[DFT-r2SCAN] Y3AlN in Pm-3m: volume per atom = 22 Å3/atom
[DFT-PBEsol] Ti6HfIn in Amm2: volume per atom = 18 Å3/atom
[DFT-PBEsol] hexagonal WSi2 in P6222: volume per atom = 13 Å3/atom; vs experiment: WSi2 (I4/mmm): volume = 13.48 Å³/atom (diffraction)
[DFT-HSE06] tetragonal Cs3Au2Br (cesium gold bromide) in P4/mmm: volume per atom = 42 Å3/atom
[HISS] orthorhombic Sc3RuGa2Al2Zn in Amm2: volume per atom = 17 Å3/atom
[optB88-vdW] rhombohedral VSe2H in R3m: volume per atom = 16 Å3/atom
[DFT-r2SCAN] Ca2Ni2Zn in Immm: volume per atom = 19 Å3/atom
[DFT-PBEsol] rhombohedral TiAl2Cu2 intermetallic in R-3m: volume per atom = 14 Å3/atom
[DFT-PBEsol] orthorhombic AgCu2AsS4 in Pmn2_1: volume per atom = 19 Å3/atom
[PET-OMat-S (machine-learned potential)] monoclinic Ag2Au2Sn intermetallic in Cm: volume per atom = 19 Å3/atom
[bond-order (force field)] monoclinic Cd3SeTe2 in Cc: volume per atom = 32 Å3/atom
[DFT-PBEsol] tetragonal ZrAl2Si (zirconium aluminum silicide) in I4/mmm: volume per atom = 16 Å3/atom
[DFT-r2SCAN] SrPdAl3 in I4mm: volume per atom = 21 Å3/atom
[DFT-r2SCAN] hexagonal BaMo3Te3 (barium molybdenum telluride) in P6_3/m: volume per atom = 27 Å3/atom
[SG4] orthorhombic Cu2HgSiO4 in Pmn2_1: volume per atom = 12 Å3/atom
[DFT-PBEsol] monoclinic VNi2 intermetallic in C2/m: volume per atom = 11 Å3/atom; vs experiment: VNi2 (Immm): volume = 11.57 Å³/atom (diffraction)
[DFT-HSE06] orthorhombic CsPO2H2 in Pnma: volume per atom = 20 Å3/atom; vs experiment: volume = 18.31 Å³/atom (298 K, diffraction)
[DFT-PBEsol] Rb2O in R-3m: volume per atom = 32 Å3/atom; vs experiment: Rb2O (Fm-3m): volume = 25.52 Å³/atom (diffraction)
[N12] BaSr3O3 in R3m: volume per atom = 27 Å3/atom
[AM05] Pb4SeTe3 in Cmmm: volume per atom = 32 Å3/atom
[SevenNet-l3i5 (machine-learned potential)] orthorhombic ordered Ta7Mo0.5W0.5 in Cmmm: volume per atom = 18 Å3/atom
[SevenNet-l3i5 (machine-learned potential)] triclinic ordered Sn0.25Ge0.75S0.25Te0.5Se0.25 in P1: volume per atom = 27 Å3/atom
[DFT-PBEsol] monoclinic BaPdIn intermetallic in C2/m: volume per atom = 28 Å3/atom
[DFT-r2SCAN] cubic ordered Na0.75Li0.25TiIrSn in P-43m: volume per atom = 16 Å3/atom